Simulation summary

Crystal; Symmetry; System; experiment; Theory; Result
orthorhombic MoO2; No. 62; -; MoO2 (P21/c): density = 6.47 g/cm³ (given as specific gravity); HSE; "calculated direct band gap 1.76 eV; ρ_calc 6.64 g/cc; decomposition energy ΔEd (compound minus competing phases) -94 meV atom⁻¹"
Ca4ZrN4; P-1; -; -; HSE; "calculated direct band gap 2.26 eV; calculated band-gap energy (incl. SOC) 2.16 eV; ρ_calc 3.35 g/cc; decomposition energy ΔEd (compound minus competing phases) -10 meV atom⁻¹"
galenobismutite (PbBi2S4); -; -; -; HSE; calculated direct band gap 1.75 eV
rhombohedral La4Ti3O12; No. 148; -; optical gap = 3.9 eV (at an unstated temperature, from a diffuse-reflectance Tauc plot, on a powder), band gap = 3.9 eV (powder, diffuse reflectance); HSE; "calculated direct band gap 4.65 eV; calculated band-gap energy (incl. SOC) 4.62 eV; ρ_calc 6.37 g/cc; decomposition energy ΔEd (compound minus competing phases) 28 meV atom⁻¹"
tetragonal ZnInGeAs3; No. 122; no spin; -; r²SCAN; calculated direct band gap 0.27 eV
monoclinic Zn2SnSiN4; No. 7; -; -; HSE; calculated direct band gap 2.98 eV
monoclinic Bi3SbS6; No. 11; -; -; HSE; calculated direct band gap 1.89 eV
tetragonal Ba4Bi2O; No. 107; -; -; HSE; calculated direct band gap 1.11 eV